Compound & Space group & Case & Theory & Remark & Result & measured \\
\hline
Pt5Al & P4/mmm & - & LDA & - & density of states within about 0.2 eV of the Fermi level 1.113 states/eV per atom & - \\
ordered ZnSe0.75Te0.25 & Cm & - & r²SCAN & - & theoretical band gap 1.40 eV & - \\
CaO3 & Aea2 & - & PBEsol & - & formation energy -1.54 eV/atom & - \\
scheelite-type YVO4 & I41/a & +2% uniaxial strain along [001] & LDA & - & theoretical band gap 2.75 eV & unstrained YVO4 (I41/amd): band gap = 3.8 eV \\
HfTiIr2Cu2Ga2 & P-4m2 & - & SG4 & - & formation energy -0.54 eV/atom & - \\
NiRhAl2 & P3m1 & - & PBEsol & - & elastic Debye temperature 433.8 K & - \\
SrAgSeCl & P4/nmm & in the SrAgTeCl lattice & LDA & - & theoretical smallest direct gap 0.676 eV & - \\
BaMgTe2 & R-3m & - & LDA & - & bulk modulus 43 GPa & - \\
CdIn4Bi4S & R3m & - & r²SCAN & without LO-TO splitting & highest zone-center phonon 279 cm-1 & - \\
Pb3Zn2S5 & R3m & - & HSE06 & - & theoretical band gap 1.51 eV & - \\
elpasolite Rb2NaAlF6 & Fm-3m & - & PBEsol & - & theoretical smallest direct gap 6.992 eV & - \\
K4AuHCl2 & P2/m & - & HSE06 & - & volume 32.4 Å³/atom & - \\
wurtzite InP & P63mc & -0.75% uniaxial strain along [1-100] & WC & - & volume 25.2 Å³/atom & unstrained InP (F-43m): volume = 25.27 Å³/atom (diffraction) \\
In7P2As2Sb3 & R3m & under uniaxial strain of +1.2% in the [0001] direction & HSE06 & - & energy relative to the unstrained cell 1.251 meV/atom; uniaxial stress, positive in tension 1.092 GPa & - \\
ordered Ga0.125Al0.875N & Cmmm & - & mBJ & - & theoretical band gap 4.81 eV & - \\
AlLa3Y2 & P4/mmm & - & mBEEF & - & density of states within about 0.2 eV of the Fermi level 1.264 states/eV per atom & - \\